Calculated properties

CdScS2Cl [P2/m], on the lattice of CdGaS2Cl; LDA; computed bandgap 0.53 eV
TiSiC$_{2}$ [R3m, No. 160]; TPSS; computed bandgap 1.28 eV
InScSi$_{2}$O$_{7}$ [C2, No. 5]; HSE; computed bandgap 5.24 eV
ScSbSeTe$_{2}$, two-dimensional crystal; HSE; computed bandgap 1.29 eV
LaAlPAs [Pmm2, No. 25]; HSE06@PBE; computed bandgap 0.84 eV
GeS, two-dimensional crystal; HSE06@PBE; computed bandgap 2.42 eV
Cu$_{2}$SnF$_{6}$ [P$\bar{3}$1m, No. 162]; GGA-PBEsol; computed bandgap 0.00 eV
CdGa2SnO6 [P-3m1]; PBE+D3(BJ); computed bandgap 0.00 eV
Ta2O5 [Pbam], -3% biaxial strain in the (001) plane, other dimensions held; PBE0; computed bandgap 5.18 eV [observed: unstrained Ta2O5 (phase not stated): band gap = 4.2 eV (300 K)]
MgO [Pm$\bar{3}$n, No. 223], -1% biaxial strain in the (001) plane; PBE0; computed bandgap 5.14 eV [observed: unstrained MgO (Fm-3m): band gap = 7.77 eV (reflectance)]
h-BN [P63/mmc], -1% uniaxial strain along [1-100]; rev-vdW-DF2 (remark: doubtful: the cell may not be fully relaxed); computed bandgap 3.51 eV [observed: unstrained BN (hexagonal, P63/mmc): band gap = 6.0 eV]
MoSSe [P$\bar{6}$m2, No. 187], +5.4% shear strain between [1-100] and [11-20]; PW91; computed bandgap 0.65 eV [observed: MoSSe (P3m1): optical gap = 1.68 eV (film, 1 layer, photoluminescence)]